According to MS2, InAlNi (#216) (remark: doubtful) has a density of states within about 0.4 eV of the Fermi energy of 0.399 states/eV per atom.
According to HSE06, Ta2TiAlN2 (P4/nmm) has a density of states within about 0.4 eV of the Fermi energy of 0.370 states/eV per atom.
According to optB88-vdW, 1T-zirconium ditelluride has a density of states within about 0.4 eV of the Fermi energy of 0.312 states/eV per atom.
At the r2SCAN level, Mg3La3Sc3Cd2In (Imm2) shows a density of states within about 0.4 eV of the Fermi energy of 0.908 states/eV per atom, a maximum zone-centre phonon frequency ω_max of the modelled cell of 219.7 cm-1 and an energy relative to the composition-weighted average of MgLaScIn and MgLaScCd in their F-43m forms of -1.974 meV per atom.
According to rVV10, Sn₃TiSe₈ (#10) (+3.6% uniaxial strain along [100]) has a density of states within about 0.4 eV of the Fermi energy of 0.376 states/eV per atom, a strain energy E_s of 7.747 meV per atom and an applied uniaxial stress (σ > 0 for tension) of 2.607 GPa.
According to HSEsol, Al₄NbTaHf₆ (#12) has a density of states within about 0.4 eV of the Fermi energy of 0.624 states/eV per atom and an energy relative to the composition-weighted average of Hf₃NbAl₂ and Hf₃TaAl₂ in their P-3m1 forms of -0.113 meV per atom.
At the rVV10 level, phosphorus (#164) shows a density of states within about 0.4 eV of the Fermi energy of 0.137 states/eV per atom.
At the LDA level, Ag₂Au₂Mg₄SrBa (#38) shows a density of states within about 0.4 eV of the Fermi energy of 0.509 states/eV per atom and an energy relative to the composition-weighted average of BaMg₂AuAg and SrMg₂AuAg in their I4mm forms of 3.367 meV per atom.
At the LDA level, VPtSi (Pnma) (remark: not the ground state) shows a density of states within about 0.4 eV of the Fermi energy of 0.876 states/eV per atom, a spin polarization P close to the Fermi level of 9.61 % and a largest atomic spin magnetic moment of 0.280 μB.
According to AM05, PbTe₂ (#140) has a density of states within about 0.4 eV of the Fermi energy of 0.215 states/eV per atom.
According to r2SCAN, HfSc₂C₂ (#71) has a density of states within about 0.4 eV of the Fermi energy of 0.342 states/eV per atom.
According to mBEEF, HfZr2Ag (Cmmm) has a density of states within about 0.4 eV of the Fermi energy of 0.803 states/eV per atom.
According to HSE06, SnInAg₂Sb₂ (#8) (remark: doubtful: the k-mesh, or the interpolation on it, may be too coarse) has a density of states within about 0.4 eV of the Fermi energy of 0.357 states/eV per atom and a maximum zone-centre phonon frequency ω_max of the modelled cell of 149.6 cm-1.
At the SCAN+rVV10 level, W2B (I4/mcm) shows a density of states within about 0.4 eV of the Fermi energy of 0.499 states/eV per atom.
At the PBEsol level, Ni₃V (#69) shows a density of states within about 0.4 eV of the Fermi energy of 0.824 states/eV per atom and a maximum zone-centre phonon frequency ω_max of the modelled cell of 299.8 cm-1.
At the WC level, TaNb3B2C2 (Cm) shows a density of states within about 0.4 eV of the Fermi energy of 0.370 states/eV per atom.
At the PBEsol level, Bi₄AlIn₄Sb (#1) shows a density of states within about 0.4 eV of the Fermi energy of 0.089 states/eV per atom and an energy relative to the composition-weighted average of In₄AlSb₅ and In₄AlBi₅ in their I-4 forms of 1.381 meV per atom.
At the optB88-vdW level, In₃Ni₃Rh₃ScY₂ (#44) shows a density of states within about 0.4 eV of the Fermi energy of 0.665 states/eV per atom.
At the PBEsol level, Al₃Cd₃Sb₃SO₂ (#8) shows a density of states within about 0.4 eV of the Fermi energy of 0.144 states/eV per atom, a maximum zone-centre phonon frequency ω_max of the modelled cell of 664.8 cm-1 and an energy relative to the composition-weighted average of CdAlSbS and CdAlSbO in their R3m forms of 8.802 meV per atom.
According to GAM, Al₂Ni₃Ca (#191) has a density of states within about 0.4 eV of the Fermi energy of 0.506 states/eV per atom.
According to MS1, Si₃As₄ (#227) has a density of states within about 0.4 eV of the Fermi energy of 0.395 states/eV per atom.
According to PBEsol, Mn6Bi3Se2S (C2/m) (remark: not the ground state) has a density of states within about 0.4 eV of the Fermi energy of 0.581 states/eV per atom, a spin polarization P close to the Fermi level of -12.54 %, a modulus of rigidity (Hill average) of 35.04 GPa, a VRH Young's modulus of 92.08 GPa, a maximum zone-centre phonon frequency ω_max of the modelled cell of 362.0 cm-1 and a largest atomic spin magnetic moment of 3.440 μB.
According to OFR2, Al₅Hf₃B (#155) has a density of states within about 0.4 eV of the Fermi energy of 0.380 states/eV per atom.
At the LDA level, Pb₄S₃O₅ (#1) shows a density of states within about 0.4 eV of the Fermi energy of 0.381 states/eV per atom.
At the HSE06 level, Rh₄PtIr₃ (#166) shows a density of states within about 0.4 eV of the Fermi energy of 0.948 states/eV per atom, a modulus of rigidity (Hill average) of 185.5 GPa, a VRH Young's modulus of 469.2 GPa, an elastic stiffness c11 of 603.5 GPa, an elastic stiffness c12 of 213.7 GPa and an elastic stiffness c13 of 184.3 GPa.
At the PBEsol level, BaSrZn2In2 (Cm) shows a density of states within about 0.4 eV of the Fermi energy of 0.593 states/eV per atom, a maximum zone-centre phonon frequency ω_max of the modelled cell of 149.4 cm-1 and an energy relative to the composition-weighted average of BaZnIn and SrZnIn in their C2/m forms of 8.099 meV per atom.
According to r2SCAN, ordered Ga₀.₂₅In₀.₇₅As (#10) has a density of states within about 0.4 eV of the Fermi energy of 0.384 states/eV per atom and a maximum zone-centre phonon frequency ω_max of the modelled cell of 192.2 cm-1.
At the LDA level, CoNb₅ (#10) shows a density of states within about 0.4 eV of the Fermi energy of 1.035 states/eV per atom.
Experiment gives RuAl (Pm-3m) a shear modulus of 106 GPa (polycrystal, experimental column of Table 8), a Young's modulus of 271 GPa (polycrystal, experimental column of Table 8) and a Poisson's ratio of 0.28 (polycrystal, experimental column of Table 8). At the PBEsol level, ruthenium aluminide (#123) shows a density of states within about 0.4 eV of the Fermi energy of 0.754 states/eV per atom, a modulus of rigidity (Hill average) of 115.8 GPa, a VRH Young's modulus of 295.8 GPa, a maximum zone-centre phonon frequency ω_max of the modelled cell of 363.0 cm-1, an isotropic Poisson ratio (VRH) of 0.277 and a longitudinal acoustic velocity (polycrystalline average) of 6.821 km s⁻¹.
At the rev-vdW-DF2 level, Ba2Br5 (Ibam) (-0.75% biaxial strain in the (001) plane) shows a density of states within about 0.4 eV of the Fermi energy of 0.259 states/eV per atom, a strain energy E_s of 0.667 meV per atom and an average in-plane stress (σ_xx + σ_yy)/2 (tensile > 0) of -0.437 GPa.
According to PBEsol+D3(BJ)+SOC, LiSeS7 (Cm) has a density of states within about 0.4 eV of the Fermi energy of 0.265 states/eV per atom.
According to r2SCAN, AuGeBi (#156) has a density of states within about 0.4 eV of the Fermi energy of 0.448 states/eV per atom.